formula, space group, system, method, remark, result, observed
Cs₂MgSnCl₆ (2 1 0), #225, -, r2SCAN, perhaps lowered by a distortion, surface energy 0.23 J/m^2, -
MgV2O4, I41/amd, -, r2SCAN, -, volume per atom 10.6 Å3/atom, MgV2O4 (Fd-3m): volume = 10.66 Å³/atom (diffraction)
Pt3B2, P63/mmc, -, r2SCAN, -, ΔE_f -0.19 eV atom⁻¹, -
Sr₅Sm₂Rh, #166, -, r2SCAN, 4f moments left out, maximum magnetic moment on an individual atom 0.13 μ_B; magnetization 0.03 T; absolute DOS spin polarization at E_F 22 %, -
RhAsSe, P213, -, r2SCAN, -, ΔE_f -0.66 eV atom⁻¹, -
Co3Ni2, R-3m, -, r2SCAN, -, shear modulus of elasticity 105 GPa; tensile modulus 271 GPa, -
YScN2, R-3m, (10-14) surface, r2SCAN, -, surface energy 1.16 J/m^2, -
Ta4WAs5, I41, -, r2SCAN+rVV10, -, crystal density 12.57 g/cm3; ΔE vs. competing phases 61 meV/atom; cohesive energy 6.18 eV atom⁻¹; electronic density of states at the Fermi level N(E_F) 0.40 per eV per atom, -
LaIrSb3, Pbcm, -, r2SCAN, -, crystal density 8.96 g/cm3; ΔE vs. competing phases 93 meV/atom; cohesive energy 4.52 eV atom⁻¹; electronic density of states at the Fermi level N(E_F) 0.39 per eV per atom, -
CrTiSbO₆, #13, -, r2SCAN+U, -, volume per atom 10.4 Å3/atom, -
Na₄Ca₂LaN₂, #164, -, vdW-DF-cx, -, crystal density 2.21 g/cm3; ΔE vs. competing phases 17 meV/atom; electronic density of states at the Fermi level N(E_F) 0.36 per eV per atom, -
BeAl₄S₇, #12, -, r2SCAN, -, shear modulus of elasticity 46 GPa; tensile modulus 117 GPa, -
FeCoB, P4/mbm, -, r2SCAN, -, volume per atom 8.9 Å3/atom, -
Cu₁₃Al₂SnS₁₆, #8, -, r2SCAN, -, "middle principal plasma frequency normalised by the highest 0.71; total solar absorptance of a smooth, flat surface 72 %; luminous transmittance in daylight (200 nm film) 0.00 %; quasi-static Q_LSPR (−ε_1/ε_2) at 555 nm 0.00; reflectivity R(λ = 555 nm) 26 %; 555 nm reflectivity contrast between light polarizations 18 points", -
ZnGa₂GeN₄, #121, "temperature: 300, grain: 20", r2SCAN, -, "κ_L along the highest-κ direction at 300 K (r2SCAN, BTE) 91.99 W/(m·K); average LTC at 300 K excluding isotope scattering, from r2SCAN Boltzmann transport calculations 98.09 W/(m·K); four-phonon scattering fraction for heat-carrying modes at 300 K from the Boltzmann transport equation with r2SCAN 3.4 %; phonon mean-free-path at a normalised accumulated thermal conductivity of 0.5 at 300 K (Peierls–Boltzmann equation, r²SCAN) 354.2 nm; lattice thermal conductivity along the a axis at 300 K from the Boltzmann transport equation with r2SCAN 86.92 W/(m·K); b-axis κ_l at T = 300 K obtained by solving the BTE with the r²SCAN functional 86.92 W/(m·K)", -
SmHfZr₄GeNbO₁₆ (0 2 1), #17, -, r2SCAN, -, surface energy 1.40 J/m^2, -